{"compound": "Ga4NAs2P", "space_group": "R3m", "system": "at 2.5 GPa", "method": "DFT-r2SCAN", "cell volume per atom [Å³ per atom]": 18.7}
{"compound": "paramontroseite VO2", "space_group": "Pnma", "system": "-2.4% biaxial strain in the (010) plane, other dimensions held", "method": "DFT-PBEsol", "net spin moment [μ_B/atom]": 0.33}
{"compound": "MgZn3Te4", "space_group": "P-4m2", "method": "DFT-PBEsol", "unit-cell parameter a [Å]": 4.345, "lattice constant c [Å]": 12.40, "crystal density [g cm⁻³]": 5.186, "avg. NN distance rNN [Å]": 2.653}
{"compound": "orthorhombic CrRu2MgZn", "space_group": "Pmmn", "system": "+2.25% equibiaxial strain in (100)", "method": "HSEsol", "cell volume per atom [Å³ per atom]": 14.0}
{"compound": "trigonal NaBa3Ta2O9", "space_group": "P-3m1", "system": "sheared by +3.6% between the [1-100] and [11-20] axes", "method": "DFT-HSE06", "calculated bandgap [eV]": 0.00}
{"compound": "trigonal Pb5CdS3Te3", "space_group": "P3m1", "method": "DFT-HSE06", "calculated bandgap [eV]": 0.73}
{"compound": "Ag2SbGaSe4", "space_group": "Aem2", "method": "MVS", "hole effective mass (harmonic mean over directions) [m_0]": 0.849}
{"compound": "rhombohedral HfAlS2", "space_group": "R-3m", "method": "DFT-PBEsol", "single-crystal elastic constant C33 [GPa]": 174.6, "single-crystal elastic constant C44 [GPa]": 23.57, "VRH Poisson's ratio": 0.190, "longitudinal sound speed in the polycrystalline material [km/s]": 4.181, "polycrystalline transverse sound velocity [km/s]": 2.586, "elastic-constant Debye temperature TD [K]": 313.8}
{"compound": "triclinic C36H32O4", "space_group": "P-1", "system": "at p = 3 GPa", "expt.": "C36H32O4 (P-1): a = 8.496, b = 9.22, c = 10.151 Å (single crystal, 293 K, single-crystal X-ray diffraction, on the paper's own axes)", "method": "rVV10", "unit-cell parameter a [Å]": 7.883, "b [Å]": 8.567, "lattice constant c [Å]": 9.684, "crystal density [g cm⁻³]": 1.534, "avg. NN distance rNN [Å]": 1.151, "shortest H nearest-neighbour distance [Å]": 1.083}
{"compound": "monoclinic Hg3Bi2S2Cl8", "space_group": "C2/m", "system": "biaxially strained by +1.6% in the (100) plane, cell otherwise fixed", "expt.": "unstrained Hg3Bi2S2Cl8 (C2/m): band gap 3.26 eV (optical measurement)", "method": "DFT (LDA)", "calculated direct band gap [eV]": 2.919}
{"compound": "trigonal Ti3SbO2", "space_group": "P-3m1", "system": "at p = 12 GPa", "method": "r2SCAN+SOC", "density of states N(E) averaged over approximately EF ± 0.2 eV [states/eV per atom]": 0.741}
{"compound": "hexagonal UAgGa", "space_group": "P63/mmc", "method": "DFT-HSE06", "calculated bandgap [eV]": 0.00}
{"compound": "monoclinic BiTeSe3", "space_group": "P21/m", "method": "DFT-r2SCAN", "unit-cell parameter a [Å]": 7.043, "b [Å]": 4.352, "lattice constant c [Å]": 10.67, "crystal density [g cm⁻³]": 5.901, "avg. NN distance rNN [Å]": 2.731, "cell angle beta (conventional cell) [°]": 99.17}
{"compound": "tetragonal Ca2ScTaO6", "space_group": "P4/mmm", "method": "DFT-r2SCAN", "remark": "doubtful", "hole effective mass (harmonic mean over directions) [m_0]": 1.385}
{"compound": "monoclinic C12H14N2O2Se4", "space_group": "P21/c", "method": "rVV10", "calculated bandgap [eV]": 0.83}
{"compound": "V4S2Te3Se3", "space_group": "Pm", "method": "DFT (LDA)", "density of states N(E) averaged over approximately EF ± 0.4 eV [states/eV per atom]": 0.699, "electron spin polarization in an energy window around EF [%]": -11.93, "max. atomic spin moment ms [Bohr magnetons]": 0.637}